Simulation summary

crystal & space group & case & method & result & experiment \\
\hline
3R-WS2 & R3m & +1.5% biaxial strain in the (0001) plane & rev-vdW-DF2 & frequency of the lowest Γ-point optical mode (negative values denote imaginary frequencies) 286.5 cm^-1; lattice thermal conductivity (κ_xx + κ_yy + κ_zz)/3 at 300 K 107.1 W/m·K; κ_L perpendicular to c at 300 K 158.9 W/m·K; c-axis lattice thermal conductivity at 300 K 3.424 W/m·K; mean phonon thermal conductivity κ_ph at 300 K, excluding phonon-isotope scattering 144.6 W/m·K & unstrained WS2 (P63/mmc): thermal conductivity = 53 W/(m K) (bilayer), thermal conductivity = 124 W/(m K) (in the basal plane, 295 K), thermal conductivity = 2.9 W/(m K) (along c, 295 K, frequency-domain thermoreflectance) \\
In4Al2AsSb5 & P3m1 & +2% biaxial strain in the (0001) plane & r²SCAN & frequency of the lowest Γ-point optical mode (negative values denote imaginary frequencies) 26.09 cm^-1 & - \\
L12 Ni3In & - & - & GGA-PBEsol & frequency of the lowest Γ-point optical mode (negative values denote imaginary frequencies) 133.8 cm^-1 & - \\
NaAlAsH & No. 186 & at 9 GPa & r²SCAN & frequency of the lowest Γ-point optical mode (negative values denote imaginary frequencies) 87.24 cm^-1; average ε_∞ 6.060; mean long-wavelength refractive index 2.462; n_e − n_o -0.380 & - \\
Cd2Zn2STe3 & No. 6 & - & PET-OMat-S (machine-learned potential) & frequency of the lowest Γ-point optical mode (negative values denote imaginary frequencies) 22.39 cm^-1 & - \\
NbWMoC3 (niobium tungsten molybdenum carbide) & No. 38 & - & PET-MAD-S 1.6 (machine-learned potential) & frequency of the lowest Γ-point optical mode (negative values denote imaginary frequencies) 134.8 cm^-1 & - \\
Sn2Ge3C & No. 44 & - & r²SCAN & frequency of the lowest Γ-point optical mode (negative values denote imaginary frequencies) 49.75 cm^-1 & - \\
B3AlP2Sb2 & P3m1 & - & r²SCAN & frequency of the lowest Γ-point optical mode (negative values denote imaginary frequencies) 51.52 cm^-1 & - \\
HgSiF6 & No. 148 & on the lattice of HgGeF6 & vdW-DF2 & frequency of the lowest Γ-point optical mode (negative values denote imaginary frequencies) 91.59 cm^-1 & - \\
Zn5S4Se & No. 160 & - & Stillinger-Weber (force field) & frequency of the lowest Γ-point optical mode (negative values denote imaginary frequencies) 46.84 cm^-1 & - \\
VCu3 intermetallic & No. 221 & - & rVV10 & frequency of the lowest Γ-point optical mode (negative values denote imaginary frequencies) 156.9 cm^-1 & - \\
Ba3BeN2S & No. 123 & - & HSE & frequency of the lowest Γ-point optical mode (negative values denote imaginary frequencies) -119.5 cm^-1 & - \\